Computed values

1. trigonal ordered W0.5Mo0.5S2 (space group P-3m1): rev-vdW-DF2 volume per atom 18 Å3/atom
2. rhombohedral Ba2LaTaO6 (space group R-3): LDA volume per atom 16 Å3/atom
3. BaSrTi2O6 (space group Imm2): PBEsol volume per atom 12 Å3/atom
4. CaFeF4 (space group I4/mcm): MACE-MPA-0 (machine-learned potential) volume per atom 13 Å3/atom
5. monoclinic Cs2PbSe3 (space group C2/m): MACE-MPA-0+D3(BJ) (machine-learned potential) volume per atom 40 Å3/atom
6. rhombohedral Li2ZrTeO6 (space group R3): MACE-MPA-0 (machine-learned potential) volume per atom 11 Å3/atom; vs experiment: volume 10.69 Å³/atom (diffraction)
7. tetragonal ordered Ca0.5Ba0.5ZrO3 (space group P4/mmm): PBEsol volume per atom 14 Å3/atom
8. trigonal ReMoWO9 (space group P3m1): PET-MAD-S 1.6 (machine-learned potential) volume per atom 13 Å3/atom